formula, space group, case, method, remark, result, observed
NaMgBO3, P-1, -, PBEsol, -, Debye characteristic temperature from elastic data 587.6 K, -
trigonal Be1 H1 Sb1 Sr1, "P3m1, no. 156", uniaxial [0001] strain of -1.5%, SOGGA11, -, lowest optical phonon frequency at Γ (imaginary shown as negative) 115.2 cm⁻¹, -
tetragonal Co2 Mn1 Pd1, "P4mm, no. 99", P = 3 GPa, r2SCAN+rVV10, -, net magnetic moment μ 1.95 μ_B/atom, -
orthorhombic Bi1 Cs1 Na2, "Pmmn, no. 59", "uniaxial strain ∥ [010]: -1.5%, transverse dimensions constant", PBEsol, -, lowest optical phonon frequency at Γ (imaginary shown as negative) 38.57 cm⁻¹, -
BaNi2Sn2O7, I4/mmm, -, SevenNet-0 (machine-learned potential), not the ground state; without LO-TO splitting, highest-frequency Γ mode without LO–TO splitting 615 cm⁻¹, -
rhombohedral Al2 B1 Ga1 P4, "R3m, no. 160", (0001)-plane biaxial strain: +2.4%, GFN1-xTB (tight binding), -, cell volume per atom 20.1 Å^3/atom, -
tetragonal Al1 C1 In1 Zr2, "P4/mmm, no. 123", -, vdW-DF-cx, -, calculated band gap 0.00 eV, -
Al4Sb3As, R-3m, -, AM05, -, mean density of states in a window of roughly ±0.2 eV centred on E_F 0.407 states/eV per atom, -
chalcopyrite AgInSe2, I-42d, "+1.5% biaxial strain in the (110) plane, other dimensions held", LAK, -, calculated band gap 0.73 eV, unstrained AgInSe2 (I-42d): band gap = 1.23 eV (approximate value)
orthorhombic Si2 Ta1, "Fddd, no. 70", applied [100]–[001] shear of +2.25%, r2SCAN, -, lowest optical phonon frequency at Γ (imaginary shown as negative) 150.8 cm⁻¹, -
trigonal Ge5 Si1, "P3m1, no. 156", uniaxial [0001] strain of +0.8%, PET-OMat-S (machine-learned potential), -, cell volume per atom 23.4 Å^3/atom, -
In3Sn, Pm-3m, -, N12-SX, -, Fermi-surface average of v_F 13.28 10⁵ m/s, -
rhombohedral Al2 Ga1 In2 N5, "R3m, no. 160", uniaxial [1-100] strain of +1%, DD-r2SCANH, -, calculated lowest direct band-gap energy E_dir 2.325 eV, -
trigonal Ge1 Li1 P1, "P3m1, no. 156", -, LDA, -, Debye characteristic temperature from elastic data 350.0 K, -
matlockite-type BaFCl, -, applied [001]–[110] shear of +3.6%, PBEsol, -, static dielectric constant ε_0 9.0, -
hexagonal HfB2, -, uniaxial [1-100] strain of +1%, SOGGA, -, cell volume per atom 9.8 Å^3/atom, unstrained HfB2 (P6/mmm): volume = 9.90 Å³/atom (diffraction)
Sc7GaN8, I4/mmm, -, SevenNet-l3i5+D3(BJ) (machine-learned potential), without LO-TO splitting, highest-frequency Γ mode without LO–TO splitting 644 cm⁻¹, -
Nb3WMo4, P4/mmm, -, r2SCAN, -, cell volume per atom 16.4 Å^3/atom, -
In2AlN3, Pm, -, HSE06, -, ΔE_f -0.37 eV per atom, -
tetragonal Nb1 Pt1, "P4/mmm, no. 123", -, LDA, -, mean density of states in a window of roughly ±0.2 eV centred on E_F 0.573 states/eV per atom; Fermi-surface average of v_F 6.384 10⁵ m/s, -
hexagonal Ti3 Zn1, "P63/mmc, no. 194", -, HSE06, -, cell volume per atom 16.2 Å^3/atom, -
orthorhombic Al1 Mg1 Ru1, "Pmmm, no. 47", -, PET-OMat-S (machine-learned potential), -, ΔE_f -0.26 eV per atom, -
BaSrAu4O4, I-4m2, -, PBEsol, -, directionally averaged hole effective mass (harmonic mean) 0.312 m_e; highest Gamma-point phonon wavenumber of the calculated cell 549.7 cm⁻¹, -
hexagonal Ga1 Pd2 Sc1, "P63/mmc, no. 194", -, MACE-MPA-0 (machine-learned potential), -, B_0 111 GPa, -